triclinic AgCuCdSnSeS$_3$ [P1], (010)-plane biaxial strain: -1.5%
functional: PET-MAD-S 1.6 (machine-learned potential)
energy relative to the unstrained cell: 2.271 meV/atom
mean in-plane stress, positive in tension: -0.998 GPa

Cu2ZnGeTe2Se2 [P1]
functional: BEEF-vdW
energy of mixing from Cu2ZnGeTe4 and Cu2ZnGeSe4 in the I-4 structure: 9.977 meV/atom

hexagonal dilithium peroxide [P6$_3$/mmc], (0001)-plane biaxial strain: +0.8%
functional: GGA-PBEsol
lowest optical phonon at the zone centre (negative if imaginary): 133.6 cm⁻¹
lattice thermal conductivity across the c axis at 300 K: 5.632 W/(m K)

rhombohedral PbLa$_2$SnO$_6$ (lead lanthanum tin oxide) [R3]
functional: MACE-MPA-0 (machine-learned potential)
energy of formation: -2.55 eV/atom

trigonal LiYTe$_2$ (lithium yttrium telluride) [P3m1]
functional: GGA-PBEsol
mean electron mass: 0.57 m_e

hexagonal TaAu$_2$Al intermetallic [P6$_3$/mmc]
functional: PET-OMat-S (machine-learned potential)
remark: without LO-TO splitting
top optical phonon: 276 cm-1

tetragonal Ca$_3$Ga$_2$O$_6$ (calcium gallium oxide) [I4/mmm]
functional: r²SCAN
static permittivity: 33.2

Ba4AsBiO [I4mm]
functional: HSE
density: 5.662 g/cm³
mean distance to the nearest neighbour: 2.931 Å
lattice constant a: 5.189 Å
lattice constant c: 18.50 Å
mean distance from Ba to its nearest neighbour: 2.768 Å

cubic ZrNbAl$_4$ intermetallic [F$\bar{4}$3m]
functional: optB86b-vdW
bulk modulus: 130 GPa

half-Heusler ScAuSn [F$\bar{4}$3m], at 3 gigapascals
functional: GW (G0W0 from PBE)
calculated band gap: 0.18 eV

monoclinic In$_3$GaSe$_3$S [Cm], uniaxially strained by +1.5% along [001]
functional: SevenNet-0+D3(BJ) (machine-learned potential)
energy relative to the unstrained cell: 1.037 meV/atom
uniaxial stress, positive in tension: 0.806 GPa

orthorhombic BaPb$_2$F$_6$ (barium lead fluoride) [Immm], at 2.5 gigapascals
functional: HSE
calculated band gap: 5.77 eV

YVO4 [I41/amd]
functional: HSE12
calculated smallest direct gap: 4.989 eV
lab value: band gap = 3.8 eV

MgZnPb2As4 [I-4]
functional: r²SCAN
lowest optical phonon at the zone centre (negative if imaginary): 48.81 cm⁻¹

gallium(III) antimonide, [001]–[110] shear strain: +1.2%
functional: HISS
calculated smallest direct gap: 1.095 eV
lab value: unstrained GaSb (F-43m): band gap = 0.8 eV (80 K, optical absorption edge)

KNaLi2Be4Sb4 [C2/m]
functional: r²SCAN
transverse speed of sound in a polycrystal: 2.637 km/s
elastic Debye temperature: 312.4 K